When scandium vanadium carbide (ScVC₂) [R-3m, no. 166] (+1.5% biaxial strain in the (0001) plane, other dimensions held) is calculated with PBE, the density of states within about 0.2 eV of the Fermi level is 0.229 states/eV per atom, the mean Fermi velocity is 3.905 10⁵ m/s, the energy relative to the unstrained cell is 6.735 meV/atom and the mean in-plane stress, positive in tension is 7.526 GPa.

When lanthanum bismuth oxide (LaBi₃O₈) [Cm, no. 8] (+4.5% biaxial strain in the (100) plane, other dimensions held) is calculated with r²SCAN, the mean electron effective mass is 1.79 electron masses.

When Ba2ZrTiO6 [Amm2] is calculated with PBE, the static dielectric constant is 46.4.

We ran HSE06 on a sheet of As (+2% uniaxial strain in its plane, at right angles to a shortest lattice vector) and found that its calculated band gap is 0.84 eV.

We ran LDA on BiNbBr8 [C2/m] (+0.75% biaxial strain in the (001) plane) and found that its calculated smallest direct gap is 0.479 eV.

When indium iodide (InI) [Cmcm, no. 63] is calculated with GW (G₀W₀@PBE), the calculated smallest direct gap is 2.077 eV.

When tantalum tungsten molybdenum carbide (Ta₂WMo₃C₆) [Cm, no. 8] is calculated with PBE, the lattice constant a is 9.923 Å, the lattice constant b is 4.395 Å, the lattice constant c is 6.219 Å, the density is 11.69 g/cm³, the mean distance to the nearest neighbour is 2.160 Å and the β of the conventional cell is 108.4 °.

We ran vdW-DF-cx on chromium selenide (CrSe₂) [P-3m1, no. 164] (-3% biaxial strain in the (0001) plane) and found that its calculated band gap is 0.00 eV. Measurements on CrSe2 (1H (trigonal prismatic) monolayer, P63/mmc) find a band gap of 0.75 eV (monolayer, film, nanostructure, scanning tunneling spectroscopy).